{"compound": "GaAlSbAs", "space_group": "I212121", "method": "PBEsol+D3", "remark": "doubtful: it includes the strain energy of another functional's geometry", "heat of formation [eV atom⁻¹]": -0.21}
{"compound": "Mg₂ZnO₃", "space_group": "I4/mmm", "method": "PBEsol", "mean atomic volume [Å^3/atom]": 9.5}
{"compound": "HfNbCN", "space_group": "P6̄m2", "system": "(112̄0) surface plane, film 5.6 angstroms in thickness", "method": "PBE", "electron work function [eV]": 2.86}
{"compound": "AlGa₃Te₂SeS", "system": "2D sheet", "method": "HSE06", "remark": "doubtful", "ionization potential (IP) [eV]": 5.28}
{"compound": "WSeTe", "space_group": "R3m", "method": "MACE-MPA-0+D3(BJ) (machine-learned potential)", "mean atomic volume [Å^3/atom]": 22.0}
{"compound": "GeSi2C2Sn", "space_group": "P3m1", "system": "(11-20) surface, 3.5 Å film", "method": "PBEsol", "surface formation energy [J/m²]": 0.91}
{"compound": "Li₂FeCoP₂", "space_group": "P4̄m2", "system": "substitutional nickel impurity at the lithium site (NiLi), 1 in every 8 substituted", "method": "PBE", "N(E) within ~0.4 eV of EF [states/eV per atom]": 0.310}
{"compound": "CdHgS2", "space_group": "Pmn21", "method": "SevenNet-0 (machine-learned potential)", "mean atomic volume [Å^3/atom]": 26.8}
{"compound": "wurtzite boron nitride", "system": "neutral nitrogen vacancy (VN), (0001)-oriented, in-plane biaxial strain of +1.5%, supercell size 36 atoms", "method": "PBE", "net spin magnetization integrated over the cell [Bohr magnetons]": 1, "largest on-site spin moment [Bohr magnetons]": 0.052}
{"compound": "Cu", "system": "(111) film, about 10 Å thick, with Ni for the outermost Cu", "method": "PBEsol", "N(E) within ~0.2 eV of EF [states/eV per atom]": 0.995, "spin polarisation of the electronic states near the Fermi level [%]": -43.80, "largest on-site spin moment [Bohr magnetons]": 0.310}
{"compound": "MgHg₂", "space_group": "C2/m", "system": "(001) surface plane, film 20.3 angstroms in thickness", "method": "r²SCAN", "N(E) within ~0.2 eV of EF [states/eV per atom]": 0.374}
{"compound": "TiNb₃Mo₂C₃", "space_group": "P3m1", "system": "substitutional tantalum impurity at the titanium site (TaTi), 1 in every 4 substituted", "method": "PBE", "N(E) within ~0.4 eV of EF [states/eV per atom]": 0.502}
{"compound": "CdHgTe₂", "space_group": "P3m1", "system": "(112̄0) surface plane, film 4.6 angstroms in thickness", "method": "PET-OMat-S (machine-learned potential)", "surface formation energy [J/m²]": 0.10}
{"compound": "Sr₂ZrSnO₆", "space_group": "I4/m", "system": "neutral zirconium antisite on the strontium site (ZrSr), 30-atom supercell, referenced to the pure elements", "method": "PBE", "defect formation enthalpy ΔHf [eV]": 4.35}
{"compound": "Sc2SeTe2", "system": "sheet", "method": "HSE03", "remark": "doubtful", "ionization potential (IP) [eV]": 5.67}
{"compound": "TlPbI3", "space_group": "Cmcm", "method": "MACE-MPA-0 (machine-learned potential)", "mean atomic volume [Å^3/atom]": 43.8, "measured": "volume = 40.81 Å³/atom (diffraction)"}
{"compound": "CdZnTe₂", "space_group": "R3m", "system": "(112̄0) surface plane, film 6.8 angstroms in thickness", "method": "PBE", "ionization potential (IP) [eV]": 5.28}
{"compound": "TaNb₃P₄", "space_group": "C2", "method": "SCAN", "remark": "doubtful: it includes the strain energy of another functional's geometry", "NbP–TaP mixing energy (I41md endmembers as reference) [meV per atom]": -0.671}
{"compound": "CdS", "system": "(11-20) film, about 8 Å thick", "method": "PBE", "calculated Eg [eV]": 1.99}
{"compound": "W₂MoSi₆", "space_group": "C2/m", "system": "(100) surface plane, film 17.8 angstroms in thickness", "method": "PBE", "average nearest-neighbor distance [Å]": 2.543, "z_max − z_min of the slab's atomic positions [Å]": 17.29, "minimum interatomic distance [Å]": 2.357}
{"compound": "CdCl2-type cobalt dichloride", "system": "2D sheet, 4-layer stack", "method": "rVV10", "E_vac − E_CBM [eV]": 6.08}
{"compound": "In7PAs6", "space_group": "R3", "system": "neutral P-on-In antisite (site 2 of 3), 28-atom cell, from the pure elements", "method": "PBEsol", "defect formation enthalpy ΔHf [eV]": 2.07}
{"compound": "SnTiO₄", "space_group": "I4₁md", "system": "(110) surface plane, film 4.7 angstroms in thickness", "method": "PBE", "E_vac − E_CBM [eV]": 5.52}
{"compound": "YAlN₂", "space_group": "R3m", "system": "(112̄0) surface plane, film 6.8 angstroms in thickness", "method": "LDA", "E_vac − E_CBM [eV]": 2.42}
{"compound": "zinc-blende SiGe", "system": "(110) surface plane, 15.7 Å thick hydrogen-passivated film", "method": "PBE0@PBE", "calculated Eg [eV]": 2.06, "measured": "Si0.5Ge0.5 (alloy, amorphous): optical gap = 1.43 eV (film, hydrogenated a-Si,Ge:H, about 50 at.% Ge, magnetron sputtered, Tauc plot)"}
{"compound": "rock-salt tin antimonide", "space_group": "Fm3̄m", "system": "(001) surface plane, film 15.2 angstroms in thickness", "method": "PW91", "calculated Eg [eV]": 0.00, "measured": "bulk SnSb (alloy, R-3m): band gap = 0 eV (metallic, no gap)"}
{"compound": "GaInN₂", "space_group": "P3m1", "system": "neutral interstitial nitrogen (Nᵢ), 36 atoms per supercell", "method": "PBEsol", "largest displacement of a host atom [Å]": 0.556}
{"compound": "Ba₂NbTiO₆", "space_group": "P4/mmm", "system": "substitutional cesium impurity at the barium site (CsBa), 1 in every 6 substituted", "method": "PBEsol", "remark": "doubtful: it includes the strain energy of another functional's geometry", "energy of substitution [eV]": 2.82}
{"compound": "WMo₂", "system": "film with its surfaces parallel to the (010) planes, thickness ≈ 9 Å, indexed as {110} in the underlying cubic cell, Ru substituted for the outermost Mo", "method": "vdW-DF", "electron work function [eV]": 4.57}
{"compound": "yttrium monophosphide (YP)", "space_group": "Fm3̄m", "method": "rev-vdW-DF2", "N(E) within ~0.2 eV of EF [states/eV per atom]": 0.107}
{"compound": "ScZnInO₄", "space_group": "R3m", "system": "(112̄0) surface plane, film 3.4 angstroms in thickness", "method": "PBEsol", "E_vac − E_CBM [eV]": 3.65}
{"compound": "InGaAl₂Sb₄", "space_group": "P3m1", "system": "neutral indium antisite on the gallium site (InGa), 32-atom supercell, referenced to the pure elements", "method": "PET-OMat-S (machine-learned potential)", "defect formation enthalpy ΔHf [eV]": 0.09}